DFT results

crystal	space group	case	experiment	functional	remark	result
U4Zr4P7	R3m	-	-	r2SCAN meta-GGA	-	volumetric mass density 7.95 g/cm³; decomposition energy (negative if stable) 87 meV atom⁻¹; cohesive energy per atom 5.88 eV per atom; DOS at EF 0.51 per eV per atom
SmCaSi2	Pmmn	(001)-oriented surface	-	r2SCAN meta-GGA	-	surface energy per unit area 0.57 J m-2
Ni3Ba3Li4K8As6S6	Pmma	-	-	r2SCAN meta-GGA	-	volumetric mass density 3.41 g/cm³; decomposition energy (negative if stable) 46 meV atom⁻¹; cohesive energy per atom 3.41 eV per atom
ZnCd2MgS4	I-4	-	-	HSE06 hybrid DFT	-	computed VBM–CBM gap 2.94 eV
SnMg30Se32	Pm-3m	-	-	r2SCAN+rVV10	-	ΔHf -1.40 eV per atom
PtCo2Ge4As2	P21/c	(100)-oriented surface	-	r2SCAN meta-GGA	-	E_vac − EF 4.49 eV
NaYRu3Si3	P4/nmm	-	-	r2SCAN meta-GGA	-	net spin moment 0.00 μB/atom
LaKTeSe	R3m	-	-	r2SCAN+rVV10	-	average volume per atom 35.0 Å^3/atom
La3Dy3Cu2Si2S14	P3	-	-	r2SCAN+rVV10	4f moments left out	net spin moment 0.00 μB/atom
Cs2SiSb2	Ibam	(010) surface	-	HSE06, as a correction to r2SCAN+rVV10	about 0.5 eV less on a face of like energy	E_vac − E_VBM (HSE06) 2.69 eV; EA (HSE06) 1.49 eV
Hf16Sc22N39	P3m1	-	-	r2SCAN+rVV10	-	average volume per atom 11.4 Å^3/atom
anti-bixbyite trimagnesium dinitride	-	-	band gap 2.8 eV	HSE06 hybrid DFT	-	computed min. direct gap 2.75 eV
Al2IrFe	Fm-3m	(311)-oriented surface	-	r2SCAN meta-GGA	-	surface energy per unit area 2.22 J m-2
PtBe15Se16	C2/m	-	-	r2SCANh	-	computed VBM–CBM gap 1.13 eV
Zn2Mg5O7	C2/m	(10-1)-oriented surface	-	r2SCAN meta-GGA	-	surface energy per unit area 1.27 J m-2
Li2Mg22N7F25	Pmm2	-	-	r2SCAN+rVV10	-	modulus of rigidity (G) 82 GPa; tensile modulus 197 GPa